Computed values

Calculations on gallium(III) antimonide (GaSb) with PBEsol yield a volume of 28.6 A^3/atom.

Calculations on CaC2 (space group I4/mmm) (at 10 GPa) with PET-MAD-S 1.6 (machine-learned potential) yield a volume of 14.0 A^3/atom. In the lab, CaC2 (P-1) at ambient pressure shows a volume of 16.32 Å³/atom (diffraction).

With LDA, we obtain for Al3Cu (space group Pm-3m) a volume of 14.3 A^3/atom.

With PET-OMAD-S (machine-learned potential), we obtain for calcite calcium carbonate (space group R-3c) (-0.8% (0001) biaxial strain) a volume of 12.1 A^3/atom. In experiments on unstrained CaCO3 (R-3c), the volume is 12.14 Å³/atom (diffraction).

Calculations on osmium diselenide (OsSe2) (space group P42/mnm) with PBEsol yield a volume of 20.0 A^3/atom. Experiment gives OsSe2 (Pa-3) a volume of 17.52 Å³/atom (diffraction).

With r2SCAN, we obtain for wolfram (W) a volume of 16.0 A^3/atom. As measured, W (Im-3m) has a volume of 15.85 Å³/atom (298 K, diffraction).

With PBEsol, we obtain for A15 Mo3Ge a volume of 14.8 A^3/atom.

With PBEsol, we obtain for galena (lead monosulfide) a volume of 25.6 A^3/atom. In the lab, it shows a volume of 25.91 Å³/atom (150 K, diffraction).

With PET-OMAD-S (machine-learned potential), we obtain for rock-salt YS (space group Fm-3m) (+0.8% biaxial strain in the (001) plane) a volume of 20.6 A^3/atom. Experiment gives unstrained YS (Fm-3m) a volume of 20.65 Å³/atom (diffraction).

With PET-OMAD-S (machine-learned potential), we obtain for InBNP (space group P3m1) a volume of 13.7 A^3/atom.

Calculations on RuAl2 (space group P4/mmm) with PET-OMAD-S (machine-learned potential) yield a volume of 16.5 A^3/atom.

Calculations on MgCNi3 (space group Pm-3m) with PBE yield a volume of 11.2 A^3/atom.